Calculated properties

With SevenNet-l3i5 (machine-learned potential), we obtain for intermetallic FeCo₂In₂Ga₂ in Fmmm a vt (polycrystal) of 2.276 km s⁻¹ and a θD from the mean sound velocity of 304.8 K. Calculations on B2 ZrCo in Pm-3m with DFT (r2SCAN) (remark: not the ground state) yield a volume of 17 Å3/atom. In experiments on ZrCo (Pm-3m), the volume is 16.29 Å³/atom (diffraction). Calculations on lithium iron chloride (LiFeCl₆) in P-1 with PET-OMat-S (machine-learned potential) yield a θD from the mean sound velocity of 176.6 K. With SevenNet-l3i5 (machine-learned potential), we obtain for intermetallic ScIr₂Pb in Fm-3m (remark: without LO-TO splitting) a top zone-centre optical mode of 167 cm-1.